| Formula | Space group | System | Theory | Remark | Result | experiment |
|---|---|---|---|---|---|---|
| YSc2InN | P4/mmm, no. 123 | +1.5% [110] uniaxial strain | DFT-HSE06 | - | density of states within about 0.2 eV of the Fermi energy 0.406 states/eV per atom; energy difference ΔE with respect to the unstrained lattice 2.956 meV per atom; stress along the uniaxial loading direction (positive for tension) 3.239 GPa | - |
| RbKZnO2 | I4mm | - | DFT-PBEsol | - | Debye temperature from elastic constants 233.9 K | - |
| BaPBiO6 | P312, no. 149 | - | DFT-r2SCAN | - | cell volume per atom 14.6 Å3/atom | - |
| KBaOH | P4/nmm, no. 129 | - | SevenNet-l3i5 (machine-learned potential) | without LO-TO splitting | highest phonon wavenumber at q = 0 (without LO–TO splitting) 733 cm⁻¹ | - |
| La2YCu3O6 | C2/m | - | DFT-PBEsol | doubtful | electron effective mass m* 0.72 m_0 | - |
| Ba2Ca2Au4As3P | Cm | at 1 GPa | DFT-HSE06 | - | computed band gap 0.00 eV | - |
| SrLiO2 | P4/mmm, no. 123 | - | PBEsol+D3(BJ) | - | cell volume per atom 12.8 Å3/atom | - |
| cotunnite HfO2 | Pnma, no. 62 | -1.2% biaxial strain parallel to (001) | DFT-r2SCAN | - | cell volume per atom 9.8 Å3/atom | unstrained HfO2 (P21/c): volume = 11.53 Å³/atom (diffraction) |
| Hg5S2Se3 | R3m, no. 160 | - | PET-OMat-S+D3(BJ) (machine-learned potential) | - | bulk modulus 51 GPa | - |
| Cs2H2FCl3 | Fmm2, no. 42 | +1.2% [100] uniaxial strain | DFT-r2SCAN | - | lowest q = 0 optical phonon frequency ν_opt (minus sign if imaginary) 14.89 cm⁻¹; orientationally averaged electronic relative permittivity εr,∞ 2.289; n∞ (orientational average) 1.513 | - |
| NaLiSrBr4 | Cm, no. 8 | under 1 GPa pressure | DFT-PBEsol | - | cell volume per atom 28.4 Å3/atom | - |
| CdZn3Se3Te | P3m1 | +0.75% uniaxial strain along [11-20] | DFT-r2SCAN | - | lowest q = 0 optical phonon frequency ν_opt (minus sign if imaginary) 27.67 cm⁻¹ | - |
| Sn4CGe3 | P-4m2 | - | DFT-PBEsol | - | lowest q = 0 optical phonon frequency ν_opt (minus sign if imaginary) 41.43 cm⁻¹ | - |
| WMo3Se4Te4 | P3m1, no. 156 | - | SevenNet-l3i5+D3(BJ) (machine-learned potential) | without LO-TO splitting | highest phonon wavenumber at q = 0 (without LO–TO splitting) 327 cm⁻¹ | - |
| MgZn2S3 | P3m1, no. 156 | same cell size and shape as MgCd2S3 | DFT-HSE06 | without LO-TO splitting | highest phonon wavenumber at q = 0 (without LO–TO splitting) 332 cm⁻¹ | - |
| BaAg2SnS2Se2 | C2, no. 5 | -2% biaxial strain parallel to (001) | TM | - | energy difference ΔE with respect to the unstrained lattice 3.381 meV per atom; mean biaxial stress (tension positive) -1.021 GPa | - |
| Sc2CuRh3Si4 | C222 | - | DFT-PBEsol | - | bulk modulus 166 GPa | - |
| Zr2NiAu | P4mm, no. 99 | - | DFT-HSE06 | - | computed band gap 0.00 eV | - |
| AuAgF6 | P312, no. 149 | - | DFT-PBEsol | - | electron effective mass m* 1.15 m_0 | - |
| GeC | P4_2/mnm, no. 136 | same cell size and shape as SiC | DFT-PBEsol | without LO-TO splitting | highest phonon wavenumber at q = 0 (without LO–TO splitting) 984 cm⁻¹ | - |
| AuGeAs2 | C2/m, no. 12 | under 5 GPa pressure | DFT-r2SCAN | - | unit-cell parameter a 11.15 angstrom; b 3.622 angstrom; cell parameter along the c axis 3.998 angstrom; theoretical density 9.167 g cm⁻³; mean nearest-neighbor separation 2.530 angstrom; shortest Ge–X distance (X in the first shell) 2.697 angstrom | - |
| stannite CuZn2InS4 | I-42m, no. 121 | +1.6% [110] uniaxial strain | r²SCANh | - | computed direct band gap 1.874 eV | - |
| BaMgPd2Al2 | P-3m1, no. 164 | - | DFT-HSE06 | - | computed band gap 0.00 eV | - |
| GaSb | - | ε_biax = +2.4% in the (111) plane, all other strains zero | DFT-PBEsol | - | energy difference ΔE with respect to the unstrained lattice 12.16 meV per atom; mean biaxial stress (tension positive) 2.727 GPa | - |